Computed values

optB88-vdW gives a LuF3(0001) slab (P-3c1) (d_slab = 3.4 Å) (remark: doubtful: it includes the strain energy of another functional's geometry) a surface energy of 0.68 J/m².
SevenNet-l3i5 (machine-learned potential) gives a neutral Ti-on-Ta antisite in TiTaSi4 (F222) (36-atom cell, from the pure elements) a formation energy of -0.36 eV.
DFT-LDA gives an In2GaSb3(100) slab (I-4m2) (d_slab = 9.0 Å) an ionization energy of 4.57 eV.
r²SCAN predicts that a CsI3(001) slab (Pnma) (d_slab = 15.7 Å) has a calculated smallest direct gap of 2.194 eV. Experimentally, bulk CsI3 (Pnma) has a band gap of 1.79 eV (single crystal).